## LaGa2 in P6/mmm, (0001) plane strained biaxially by +1.5%, remaining dimensions unchanged
PET-OMat-S (machine-learned potential) results
lowest ω_opt(Γ) (< 0 if imaginary): 44.96 cm^-1

## Mn2B in I4/mcm, keeping the Ni2B lattice
LDA results
density of electronic states g(E) within roughly 0.2 eV on either side of the Fermi level: 0.911 states/eV per atom

## Fe4Pt in R-3m
PBE results
volume per atom: 12.8 Å3/atom

## Mo2HfCN2 in I4/mmm
PBEsol results
volume per atom: 10.6 Å3/atom

## tetragonal chalcocite (Cu2S), +1% strain applied along the [110] axis
r2SCAN results
strain energy: 0.339 meV atom⁻¹
uniaxial stress (tension positive): 0.761 GPa

## Sr2HfTiO6 in Amm2, -2.4% uniaxial strain along [100]
MACE-MPA-0 (machine-learned potential) results
strain energy: 6.026 meV atom⁻¹
uniaxial stress (tension positive): -5.989 GPa

## pyrite-type HAlO2
HSE06@PBE results
calculated lowest direct band-gap energy E_dir: 7.409 eV

## TaW3Ge2Si6 in Cm
PBEsol results
cell length a: 7.989 angstrom
unit-cell parameter b: 4.591 angstrom
c: 9.181 angstrom
ρ_calc: 10.32 g/cc
mean NN distance: 2.614 angstrom
angle between the a and c axes of the conventional cell: 90.00 deg

## delafossite CuInO2, (0001) plane strained biaxially by -3%, remaining dimensions unchanged
PET-OMat-S (machine-learned potential) results
strain energy: 19.78 meV atom⁻¹
average in-plane normal stress (+ tensile, − compressive): -7.906 GPa

## RuAg2 in Fm-3m
PBEsol results
ΔE_f: 1.16 eV/atom

## BaCaTi2O6 in P4/mmm
r2SCAN results
ΔE_f: -3.44 eV/atom

## NiTeSe in P3m1, +1% strain applied along the [0001] axis
PET-OMat-S (machine-learned potential) results
volume per atom: 20.5 Å3/atom

## Pb2LaNbO6 in P4/mmm
PBEsol results
ρ_calc: 7.751 g/cc
mean NN distance: 2.245 angstrom
cell length a: 4.312 angstrom
c: 8.553 angstrom
avg. NN distance at the La site (6 neighbors): 2.233 angstrom

## VAl5 in R-3c
PET-MAD-S 1.6 (machine-learned potential) results
G_VRH: 70.76 GPa
E_Hill: 173.5 GPa
stiffness matrix element C11: 173.1 GPa
stiffness matrix element C12: 62.12 GPa
stiffness matrix element C13: 60.98 GPa
stiffness matrix element C33: 247.1 GPa

## K2SeBr6 in Fm-3m, under uniaxial strain of +1% in the [110] direction, other dimensions fixed
rSCAN results
remark: doubtful
electron effective mass m*: 0.36 mₑ

## Hf4PtSi3 in Pm
PBE results
shortest Hf nearest-neighbour distance: 2.715 angstrom
longest Hf bond length in the first coordination shell: 2.971 angstrom

## PdNi3Si4 in Amm2
PBE results
calculated band gap: 0.00 eV

## TaNbS5 in Pm
PBE results
volume per atom: 24.7 Å3/atom

## TaWS2Te2, two-dimensional crystal
r²SCAN+rVV10 results
density of electronic states g(E) within roughly 0.2 eV on either side of the Fermi level: 0.523 states/eV per atom

## wurtzite CdTe in P63mc
WC results
G_VRH: 13.93 GPa
E_Hill: 37.61 GPa
stiffness matrix element C11: 61.45 GPa
stiffness matrix element C12: 34.64 GPa
stiffness matrix element C13: 28.26 GPa
experimental value: CdTe (F-43m): shear modulus 14.2 GPa; CdTe (zincblende, F-43m): Young's modulus 37 GPa

## SnGe7Si4 in P3m1, +3% biaxial strain in the (0001) plane, other dimensions held
PET-MAD-S 1.6 (machine-learned potential) results
strain energy: 20.28 meV atom⁻¹
average in-plane normal stress (+ tensile, − compressive): 4.452 GPa

## H4CoO2BrCl in Cm, (001)-layered antiferromagnetic order
PBE results
ρ_calc: 2.690 g/cc
mean NN distance: 1.386 angstrom

## wurtzite ZnSe, biaxial ε_∥ = +0.75%, (0001) plane
MS2 results
hole eff. mass (directional harmonic avg.): 0.294 mₑ
strain energy: 0.892 meV atom⁻¹
average in-plane normal stress (+ tensile, − compressive): 0.969 GPa
experimental value: unstrained ZnSe (phase not stated): hole mass 0.6 m_e (300 K, zincblende and wurtzite not distinguished)

## PdNiSi2 in Pmn21
PET-OMat-S (machine-learned potential) results
volume per atom: 13.6 Å3/atom

## PbTi2SnO6 in P4/mmm
PET-OMat-S (machine-learned potential) results
volume per atom: 12.4 Å3/atom

## Fe2Co2PtNi in Amm2, -1.2% biaxial strain in the (010) plane
PBEsol results
calculated band gap: 0.00 eV

## Cd2SSe in P3m1
PBE results
calculated lowest direct band-gap energy E_dir: 0.673 eV

## TiHfO4 in F-43m
LDA results
remark: without LO-TO splitting
highest optical phonon frequency at Γ: 1004 cm^-1

## Ag2CuSn in P3m1, pressurized to 2.5 GPa
r2SCAN results
density of electronic states g(E) within roughly 0.2 eV on either side of the Fermi level: 0.331 states/eV per atom

## tetragonal BaNi2As2 in I4/mmm, at 16 GPa
PBEsol results
cell length a: 4.063 angstrom
c: 9.852 angstrom
ρ_calc: 8.261 g/cc
mean NN distance: 2.484 angstrom
shortest Ba nearest-neighbour distance: 3.180 angstrom
longest Ba bond length in the first coordination shell: 3.193 angstrom
experimental value: BaNi2As2 (ThCr2Si2-type tetragonal, I4/mmm) at ambient pressure: a = 4.147, c = 11.619 Å (300 K)

## WMoS2Se2 in P3m1, biaxial ε_∥ = -1.2%, (0001) plane
PBE+D3(BJ) results
remark: without LO-TO splitting
highest optical phonon frequency at Γ: 443 cm^-1

## InBSb2 in P3m1, at 1.5 GPa
PBEsol results
cell length a: 3.991 angstrom
c: 7.121 angstrom
ρ_calc: 6.239 g/cc
mean NN distance: 2.408 angstrom
shortest Sb nearest-neighbour distance: 2.263 angstrom
longest Sb bond length in the first coordination shell: 2.396 angstrom